First-principles data

- orthorhombic CdSnO<sub>2</sub> (No. 25): HISS (remark: doubtful) electron effective mass 0.36 m_e
- trigonal Ag<sub>3</sub>In<sub>2</sub> (No. 164): r2SCAN density of states within about 0.2 eV of the Fermi level 0.254 states/eV per atom, energy relative to the Fddd structure -60.56 meV/atom
- SrIn (Cmcm): HSE12s bulk modulus 27 GPa
- monoclinic Pd<sub>2</sub>CoSn<sub>4</sub> (No. 12), +1.5% biaxial strain parallel to (001): PET-MAD-S 1.6 (machine-learned potential) energy relative to the unstrained cell 2.962 meV/atom, mean in-plane stress, positive in tension 1.370 GPa
- Hf4InC2Sb (P-6m2), at 2.5 GPa: WC (remark: doubtful: the average over energy may be far from the value at the Fermi level itself, and can even change the other way) density of states within about 0.2 eV of the Fermi level 0.338 states/eV per atom
- tetragonal KRbLiHgF<sub>6</sub> (No. 131): r2SCAN calculated band gap 0.00 eV
- rhombohedral Ga<sub>2</sub>ScB<sub>2</sub>N<sub>5</sub> (No. 160): PBEsol electron effective mass 3.44 m_e
- monoclinic C<sub>22</sub>F<sub>14</sub> (perfluoropentacene) (No. 14), -1% biaxial strain parallel to (010): r2SCAN+D3(BJ) calculated band gap 0.49 eV [observed: C22F14 (P21/c): optical gap = 1.78 eV (film, spectroscopic ellipsometry)]
- monoclinic C<sub>2</sub>H<sub>4</sub>O<sub>2</sub>SSe (No. 7): MS-PBEl (remark: doubtful: it includes the strain energy of another functional's geometry) formation energy -0.29 eV/atom
- triclinic C<sub>14</sub>H<sub>4</sub>Cl<sub>6</sub>N<sub>4</sub> (No. 2): r2SCAN+D3(BJ) (remark: doubtful) electron effective mass 4.73 m_e
- Ag7Cu (R-3m), -2% biaxial strain in the (0001) plane: r2SCAN lattice constant a 2.827 Å, lattice constant c 56.46 Å, density 10.44 g/cm³, mean distance to the nearest neighbour 2.776 Å, shortest distance from Cu to its first shell of neighbours 2.692 Å, longest distance from Cu to its first shell of neighbours 2.827 Å
- MnPt3Co2 (Pmm2): optB88-vdW density of states within about 0.2 eV of the Fermi level 1.234 states/eV per atom, spin polarisation near the Fermi level -22.81 %, largest spin moment on one atom 3.109 μB
- orthorhombic VNb<sub>2</sub>TaSi<sub>4</sub> (No. 47), 12 GPa: PBEsol volume 13.9 Å³/atom
- tetragonal Y<sub>2</sub>SeO<sub>6</sub> (No. 121), -1% biaxial strain parallel to (110): PET-MAD-S 1.6 (machine-learned potential) energy relative to the unstrained cell 2.169 meV/atom, mean in-plane stress, positive in tension -2.637 GPa
- Zn4As3P5 (P1): PET-OMat-S+D3(BJ) (machine-learned potential) lowest optical phonon at the zone centre (negative if imaginary) 70.29 cm⁻¹
- orthorhombic MoInO<sub>4</sub> (No. 65): MACE-MPA-0 (machine-learned potential) shear modulus (Hill average) 70.01 GPa, Young's modulus (Hill average) 185.4 GPa, Poisson's ratio (Hill average) 0.324, longitudinal speed of sound in a polycrystal 6.696 km/s, transverse speed of sound in a polycrystal 3.413 km/s, elastic Debye temperature 488.6 K
- orthorhombic C<sub>2</sub>H<sub>6</sub>Br<sub>5</sub>SeTa (No. 36), 2 GPa: HSE06+D3(BJ) calculated band gap 2.73 eV
- cubic Hf<sub>4</sub>BC<sub>3</sub> (No. 221): PBEsol volume 12.6 Å³/atom
- monoclinic AlAsSe (No. 11): HSE06+D3 mean distance from the As site to its 3 nearest neighbours 2.479 Å
- Co6CuAg (Pmm2): MS-B86bl density of states within about 0.2 eV of the Fermi level 0.724 states/eV per atom, spin polarisation near the Fermi level -59.78 %, largest spin moment on one atom 1.933 μB
- GeO (germanium(II) oxide), nanosheet: r2SCAN calculated smallest direct gap 2.675 eV
- trigonal Sr<sub>6</sub>SbP<sub>5</sub> (No. 157), at the lattice parameters of Ca<sub>6</sub>SbP<sub>5</sub>: BLYP (remark: doubtful: the gap is so narrow that the bands may be inverted) hole mass (harmonic mean over directions) 0.522 m_e
- triclinic ordered BaSi<sub>0.5</sub>Ge<sub>0.5</sub>Te<sub>3</sub> (No. 1): BEEF-vdW calculated band gap 0.86 eV
- Sr2HfMoO6 (Fm-3m), on the lattice of Ba2HfMoO6: r2SCAN+rVV10 (remark: doubtful: the cells may be in different spin or electronic states, so their differences needn't come from the stated change) magnetic moment 0.20 μB/atom
- hexagonal Nb<sub>3</sub>TiSi<sub>2</sub>Sn<sub>2</sub> (No. 187): MACE-MPA-0 (machine-learned potential) shear modulus (Hill average) 65.84 GPa, Young's modulus (Hill average) 168.2 GPa, highest zone-centre vibration of the computed cell 367.4 cm⁻¹, energy relative to the P3m1 order 0.302 meV/atom, Poisson's ratio (Hill average) 0.277, longitudinal speed of sound in a polycrystal 5.602 km/s
- hexagonal LuIrAl (No. 189): vdW-DF-C09 density of states within about 0.2 eV of the Fermi level 0.600 states/eV per atom
- orthorhombic Nb<sub>3</sub>Cr (No. 71): SevenNet-l3i5 (machine-learned potential) (remark: doubtful: it relaxed to a cell whose proportions differ from the given one's by over 8%) formation energy 0.13 eV/atom
- HfTaSnTe6 (P3m1), +2% uniaxial strain along [11-20]: r2SCAN+D3(BJ) volume 30.5 Å³/atom
- WCo2 (C2/m), at 3 GPa: HISS volume 11.5 Å³/atom
- CaGe2S3 (P-3m1): r2SCAN elastic constant C13 44.46 GPa, elastic constant C33 113.8 GPa, elastic constant C44 59.72 GPa, Poisson's ratio (Hill average) 0.220, longitudinal speed of sound in a polycrystal 5.858 km/s, transverse speed of sound in a polycrystal 3.511 km/s
- hexagonal LaGa<sub>2</sub> (No. 191): PBEsol (remark: without LO-TO splitting) highest zone-center phonon 246 cm-1
- trigonal Sn<sub>3</sub>HfS<sub>3</sub>Se<sub>5</sub> (No. 156), +1% biaxial strain parallel to (0001): r2SCAN+rVV10 median energy of the optical transitions 4.822 eV, energy relative to the unstrained cell 2.174 meV/atom, mean in-plane stress, positive in tension 1.418 GPa